Measurements on bulk Ga (Cmce) find a band gap of 0 eV (a metal, no gap). We ran DFT (LDA) on the (010) surface of orthorhombic Ga (space group Cmce) (19.1 Å slab) and found that its calculated VBM–CBM gap is 0.0 eV.
Experimentally, CdZn3O4 (alloy, P63mc) has a band gap of 2.46 eV (film, near-band-edge luminescence). We ran DFT (r2SCAN) on monoclinic CdZn3O4 (space group Pm) and found that its calculated VBM–CBM gap is 0.8 eV.
Measurements on bulk SrTiO3 (perovskite, I4/mcm) find a band gap of 3.26 eV (single crystal, 3 K, optical absorption). When the (100) surface of tetragonal SrTiO3 (space group I4/mcm) (5.6 Å film) is calculated with HSE03, the calculated VBM–CBM gap is 4.4 eV.
We ran vdW-DF2 on monoclinic TiPtSe4 (space group C2/m) and found that its calculated VBM–CBM gap is 0.0 eV.
We ran WC on monoclinic SnGeSi4O12 (space group C2) and found that its calculated VBM–CBM gap is 3.6 eV.
We ran DFT (LDA) on a 2D slab of tetragonal LiOH (space group P4/nmm) (number of layers: 1) and found that its calculated VBM–CBM gap is 3.9 eV.
When monoclinic TiSiO4 (space group C2) is calculated with HSEsol, the calculated VBM–CBM gap is 5.4 eV.
When the (11-20) surface of rhombohedral GaAlSb2 (space group R3m) (6.5 Å slab) is calculated with DFT (LDA), the calculated VBM–CBM gap is 0.0 eV.
When the (110) surface of zinc-blende SnC (space group F-43m) (film thickness: 5.4 Å, termination: H) is calculated with HSE06@PBE, the calculated VBM–CBM gap is 3.1 eV.
We ran hybrid DFT (HSE06) on a sheet of BiSb3SeTe5 (space group Cm) (2 layers) and found that its calculated VBM–CBM gap is 0.6 eV.
We ran HSE06@PBE on trigonal Mg2SSe (space group P3m1) and found that its calculated VBM–CBM gap is 3.7 eV.
Measurements on bulk Si3N4 (cubic spinel, Fd-3m) find a band gap of 4.8 eV (powder, soft X-ray absorption and emission spectroscopy). We ran RPBE+D3 on the (0001) surface of beta-Si3N4 (space group P63/m) (4.3 Å film) and found that its calculated VBM–CBM gap is 1.3 eV.
We ran DFT-PBE on the (11-20) surface of rhombohedral PbSnSe2 (space group R-3m) (8.5 Å slab) and found that its calculated VBM–CBM gap is 0.8 eV.
Measurements on bulk SiO2 (amorphous, fused silica) find a band gap of 9.0 eV (298 K). We ran PW91 on the (100) surface of low cristobalite (SiO2) (5.0 Å slab) and found that its calculated VBM–CBM gap is 5.7 eV.
When bulk BaO (rocksalt, Fm-3m) is measured, the band gap is 4.0 eV. We ran DFT-PBEsol on the (110) surface of rock-salt BaO (9.8 Å slab) and found that its calculated VBM–CBM gap is 1.4 eV.
When a 2D slab of Hf4Zr2Se7S5 is calculated with HSE03, the calculated VBM–CBM gap is 1.2 eV.
Measurements on bulk Ge2SSe (alloy, Pnma) find a band gap of 1.28 eV (optical absorption). When a 2D slab of orthorhombic Ge2SSe (space group Pmc21) (number of layers: 2) is calculated with SCAN, the calculated VBM–CBM gap is 1.3 eV.
When orthorhombic LuTaO4 (space group Cmmm) is calculated with HSE06@PBE, the calculated VBM–CBM gap is 4.6 eV.
Experimentally, bulk CaI2 (P-3m1) has a band gap of 6.0 eV. We ran HSE06@PBE on the (001) surface of orthorhombic CaI2 (space group Pnnm) (11.4 Å slab) and found that its calculated VBM–CBM gap is 4.7 eV.
As measured, InS (β, orthorhombic, Pnnm) has a band gap of 2.07 eV (indirect). When InS (space group P-6m2) is calculated with r2SCAN+D3(BJ), the calculated VBM–CBM gap is 1.2 eV.
We ran optB88-vdW on YAlO3 (space group R-3c) and found that its calculated VBM–CBM gap is 5.1 eV.
When Mg3Zn3TeSe5 (space group P31m) is calculated with HSE06@PBE, the calculated VBM–CBM gap is 2.7 eV.
We ran HSE06@PBE on monoclinic Cd4Mg3ZnSe3Te5 (space group Pm) and found that its calculated VBM–CBM gap is 1.7 eV.
We ran DFT-PBEsol on orthorhombic SnPbSi4Ge6 (space group C222) and found that its calculated VBM–CBM gap is 0.0 eV.
When monoclinic W2Te3S (space group Cm) is calculated with r2SCAN+rVV10, the calculated VBM–CBM gap is 1.0 eV.
We ran HSEsol on CuTlSe2 (space group I-42d) and found that its calculated VBM–CBM gap is 0.0 eV.
When tetragonal KAg (space group P4/mmm) is calculated with DFT (LDA), the calculated VBM–CBM gap is 0.0 eV.
When the (11-20) surface of rhombohedral NaKCl2 (space group R-3m) (10.6 Å slab) is calculated with DFT (r2SCAN), the calculated VBM–CBM gap is 5.1 eV.
When the (11-20) surface of rhombohedral NaLuS2 (space group R-3m) (7.7 Å slab) is calculated with HSE06@PBE, the calculated VBM–CBM gap is 3.7 eV.
As measured, bulk RbH (Fm-3m) has an optical gap of 4.91 eV (at an unstated temperature, by optical transmission). When the (110) surface of rock-salt RbH (space group Fm-3m) (12.6 Å slab) is calculated with TPSS, the calculated VBM–CBM gap is 2.6 eV.
When the (010) surface of TiGeSi (space group Fdd2) (4.3 Å film) is calculated with DFT-PBEsol, the calculated VBM–CBM gap is 0.0 eV.
When tetragonal AlBP2 (space group P-4m2) is calculated with DFT-PBE, the calculated VBM–CBM gap is 0.7 eV.